Calculated properties

Within PET-OMat-S (machine-learned potential), Ga in Cmce (+2% uniaxial strain along [010]) (remark: without LO-TO splitting) is found to have a highest zone-center phonon of 219 cm⁻¹. Experimentally, unstrained Ga (Cmce) has a highest zone-centre phonon of 246 cm⁻¹ (Raman scattering).
Within PW91, FeNiB2 in Amm2 (under biaxial strain of -1.5% in the (001) plane, other dimensions fixed) is found to have a magnetic moment of 0.2 μB per atom.
Within PW91, rocksalt VC is found to have a theoretical band gap of 0.0 eV. As measured, it has a band gap of 0 eV (NaCl type, a metal, no gap).
MgCu2-type SrAl2 in Fd-3m was studied in SevenNet-l3i5 (machine-learned potential), where its shear modulus (Hill average) equals 21.73 GPa, its Young's modulus (Hill average) equals 56.74 GPa, its elastic constant C11 equals 80.99 GPa, its elastic constant C12 equals 32.43 GPa, its elastic constant C44 equals 20.18 GPa and its Poisson's ratio (Hill average) equals 0.305.
Within PBE+U, Cs2BiAsO4 in C2 is found to have a theoretical smallest direct gap of 2.393 eV.
Within PBE, a sheet of HfSSe is found to have an ionization energy of 5.9 eV.
zinc-blende GaN in F-43m was studied in PBE+D3(BJ), where its energy relative to the wurtzite structure equals 6.34 meV/atom.
Within PBEsol, Ba2Ag2PBi in P-6m2 (ε_biax = -1.5% in the (11-20) plane) is found to have a lattice constant a of 4.668 Å, a lattice constant c of 8.820 Å, a density of 7.193 g/cm³, a mean distance to the nearest neighbour of 2.913 Å, a shortest distance from Ba to its first shell of neighbours of 3.374 Å and a longest distance from Ba to its first shell of neighbours of 3.618 Å.
Within r²SCAN, Ru9Pt in P-6m2 (at 4.5 gigapascals) is found to have a density of states within about 0.2 eV of the Fermi level of 0.829 states/eV per atom.
Ge2SSe in Pmn21 was studied in PBEsol, where its theoretical smallest direct gap equals 1.027 eV. As measured, Ge2SSe (alloy, Pnma) has a smallest direct gap of 1.38 eV (polarised absorption and photoreflectance).
Within AM05, FePd in Pm-3m (at 1.5 gigapascals) (remark: not the ground state) is found to have a magnetic moment of 1.7 μB per atom. In the lab, Fe0.5Pd0.5 (alloy, Fm-3m) at ambient pressure shows a saturation moment per atom of 1.604 μB.
BaCdMgTeO6 in F-43m was studied in PBEsol, where its formation energy equals -1.9 eV per atom.
Fe3CoB4 in Pm (under uniaxial strain of -3.6% in the [010] direction, other dimensions fixed) was studied in PBEsol, where its magnetic moment equals 0.4 μB per atom.
Within PBE, HfZr3O8 in P-4m2 (ε_biax = -0.75% in the (001) plane) is found to have a volume of 11 Å³ per atom.
Within rSCAN, GeZrO4 in R-3m (in the unit cell of HfZrO4) is found to have an electron effective mass of 0.58 electron masses.
MoIrSi in F-43m (in the unit cell of MoCoSi) was studied in PBE, where its mean distance to the nearest neighbour equals 2.402 Å and its mean distance from the Ir site to its 8 nearest neighbours equals 2.402 Å.
Mg3O2Te in P-3m1 was studied in PBE (remark: doubtful: differences from other cells or methods may come from unequal k-meshes, smearings or other settings), where its elastic constant C44 equals 40.63 GPa, its Poisson's ratio (Hill average) equals 0.342, its longitudinal speed of sound in a polycrystal equals 5.322 km/s, its transverse speed of sound in a polycrystal equals 2.606 km/s and its elastic Debye temperature equals 355.6 K.
An atomically thin sheet of MoTe2 was studied in MACE-MPA-0 (machine-learned potential) (remark: without LO-TO splitting), where its highest zone-center phonon equals 269 cm⁻¹.
Within PET-MAD-S 1.6 (machine-learned potential), MgCdPb2O6 in R3 is found to have a shear modulus (Hill average) of 53.70 GPa, a Young's modulus (Hill average) of 141.8 GPa, an elastic constant C11 of 239.9 GPa, an elastic constant C12 of 126.2 GPa, an elastic constant C13 of 80.14 GPa and an elastic constant C33 of 166.9 GPa.
Pt2Ti2GeSi3 in Pm was studied in PET-OMat-S (machine-learned potential), where its bulk modulus equals 129 GPa.
tetragonal BaTiO3 (ε_biax = +2% in the (001) plane) was studied in PBEsol (remark: doubtful), where its longest distance from Ti to its first shell of neighbours equals 2.084 Å.
A sheet of CrTe2 was studied in HSE06 (remark: not the ground state; doubtful: this k-mesh is coarse for a metal), where its work function equals 5.9 eV.
Cs4ZrSnI12 in R-3m (ε_biax = +2.25% in the (11-20) plane) was studied in PET-MAD-S 1.6+D3(BJ) (machine-learned potential), where its energy relative to the unstrained cell equals 3.053 meV/atom and its mean in-plane stress, positive in tension equals 0.532 GPa.
Ca2NiWO6 in Fm-3m was studied in WC+U, where its largest spin moment on one atom equals 1.741 μB. In the lab, Ca2NiWO6 (P21/c) shows an ordered moment of 1.94 μB (for Ni, at 10 K, by neutron diffraction, on a powder).
Pd2Si in Pnma was studied in PBE (remark: doubtful: it includes the strain energy of another functional's geometry), where its formation energy equals -0.7 eV per atom. Measurements on Pd2Si (P-62m) find a formation enthalpy of -240.2 kJ/mol.
Within RPBE, Tl2Na3Ag3Se4 in Cm (remark: doubtful) is found to have a hole mass (harmonic mean over directions) of 0.870 m_e.
MgLaTl in P-62m (uniaxial strain ε = +1.6% along [11-20]) was studied in PBEsol, where its mean transverse strain equals -0.407 %.
Au3Sb in P-6m2 was studied in PBEsol, where its volume equals 19 Å³ per atom.
HfMo2N3 in P-6m2 (ε_biax = -1.2% in the (0001) plane) was studied in r²SCAN, where its volume equals 10 Å³ per atom.
Within EAM (force field), hexagonal Laves phase TiFe2 (ε_biax = -0.8% in the (0001) plane) is found to have a volume of 13 Å³ per atom. In experiments on unstrained TiFe2 (P63/mmc), the volume is 13.00 Å³/atom (diffraction).
Within PET-MAD-S 1.6 (machine-learned potential), CuPt-ordered Ga2AsSb in R3m is found to have a formation energy of -0.3 eV per atom.
BiTaSe4 in P-6m2 (under biaxial strain of +3% in the (0001) plane, other dimensions fixed) was studied in r²SCAN, where its density of states within about 0.2 eV of the Fermi level equals 0.778 states/eV per atom.